Computed values

crystal  symmetry  case  functional  remark  result  experiment
RuPd2PtGe2  P-4m2  -  SevenNet-l3i5 (machine-learned potential)  -  V/N 16 A^3/atom  -
Sr₂Fe₂OS₂Cl₂  I4/mmm  -  PBEsol  -  DOS within ~0.2 eV of EF 0.425 states/eV per atom; spin polarization around the Fermi energy -62.27 %; Voigt–Reuss–Hill shear modulus 18.11 GPa; Young's modulus (Voigt–Reuss–Hill average) 49.76 GPa; elastic stiffness coefficient c11 97.82 GPa; elastic stiffness coefficient c12 95.00 GPa  -
In₄BAs₅  R3m  -  r2SCAN+rVV10  -  V/N 25 A^3/atom  -
NaAg₄Cl₅  I4/mmm  uniaxially strained by -0.75% along [001]  r2SCAN  without LO-TO splitting  highest Γ-point phonon frequency 205 cm⁻¹  -
Ga₃Al₄Sb₇  R3m  -  HSE06  -  theoretical band-gap energy 1.2 eV  -
Fe₂As (diiron arsenide)  P4/nmm  -  PBEsol  -  DOS within ~0.4 eV of EF 0.986 states/eV per atom; spin polarization around the Fermi energy -52.64 %; largest on-site spin moment 2.257 μ_B  ordered moment 2.05 μB (for Fe, on the Fe site with the larger moment)
ordered Mo₀.₅W₀.₅O₃  Cmm2  -  HSE06  -  highest Gamma-point phonon wavenumber of the calculated cell 1067 cm⁻¹  -
AgInSe₂O₈  C2/m  -  r2SCAN0  -  theoretical band-gap energy 3.9 eV  -
Fe₇Ga  I4/mmm  +3% (110) biaxial strain, out-of-plane dimension fixed  OFR2  -  total magnetic moment per atom 2.2 μ_B/atom  -
TiGaAl  P4/nmm  on the lattice of HfGaAl  PBEsol  -  DOS within ~0.2 eV of EF 0.570 states/eV per atom; direction-averaged Drude plasma frequency 3.054 eV; unscreened plasma frequency along c 3.324 eV; product of resistivity and electron mean free path, averaged over directions 17.26 10⁻¹⁶ Ω m²; ρ0λ within the basal plane 19.16 10⁻¹⁶ Ω m²; product of resistivity and electron mean free path along the c direction 14.40 10⁻¹⁶ Ω m²  -
MgMoN2  P63/mmc  +1.6% biaxial strain in the (11-20) plane  r2SCAN  -  V/N 10 A^3/atom  unstrained MgMoN2 (P63/mmc): volume 9.68 Å³/atom (298 K, diffraction)
C₇Ge₄Si  P3m1  -  PET-OMat-S (machine-learned potential)  -  lowest ω_opt(Γ) (< 0 if imaginary) 53.97 cm⁻¹  -
Ti₄S₅  I4/m  -  r2SCAN  -  density 3.943 g/cm³; nearest-neighbor distance averaged over all atoms 2.414 angstrom; unit-cell parameter a 7.744 angstrom; unit-cell edge length c 4.940 angstrom; average S-site bond length (first coordination sphere) 2.464 angstrom  Ti4S5 (P63/mmc): density 3.93 g/cm³ (X-ray density, X-ray powder diffraction)
Sn2GeSi  R3m  +3% biaxial strain in the (0001) plane, other dimensions held  r2SCAN  -  nearest-neighbor distance averaged over all atoms 2.655 angstrom; distance from silicon to the closest atom in its first coordination shell 2.631 angstrom; longest Si–X distance (X = first-shell neighbor) 2.682 angstrom  -
Ti3Pt3Ge2Si  P3m1  -  PBEsol  -  theoretical band-gap energy 0.9 eV  -
MgBe₅S₂Te₄  P3m1  -  PBEsol  -  elastic stiffness coefficient c13 30.18 GPa; elastic stiffness coefficient c33 140.2 GPa; elastic stiffness coefficient c44 19.65 GPa; Hill-averaged Poisson ratio 0.290; longitudinal sound velocity vl (polycrystalline) 4.850 km/s; S-wave velocity of the polycrystalline material 2.639 km/s  -
Ir₂ZnAl  P4/mmm  -  HSE03  -  elastic stiffness coefficient c13 164.0 GPa; elastic stiffness coefficient c33 364.0 GPa; elastic stiffness coefficient c44 138.0 GPa; Hill-averaged Poisson ratio 0.275; longitudinal sound velocity vl (polycrystalline) 5.238 km/s; S-wave velocity of the polycrystalline material 2.919 km/s  -
Cu₂AuSn₂  P3m1  -  HSE06  -  DOS within ~0.2 eV of EF 0.309 states/eV per atom  -
Na₂TlPSe₄  I4̄2m  2 GPa  r2SCAN  -  ΔV/V0 -7.423 %  -
Ta2Au3  P4/nmm  -  PBEsol  -  ΔHf -0.1 eV per atom  -
ZrMoSi₄C₆  Pmm2  -  PBEsol  -  V/N 12 A^3/atom  -
AgAl2O3I  Cm  -  r2SCAN+D4  -  DOS within ~0.2 eV of EF 0.044 states/eV per atom  -
HfTaNbIr  F4̄3m  -  SevenNet-l3i5 (machine-learned potential)  without LO-TO splitting  highest Γ-point phonon frequency 168 cm⁻¹  -
IrSbTe  P2₁3  -  ωB97X  -  theoretical band-gap energy 5.3 eV  -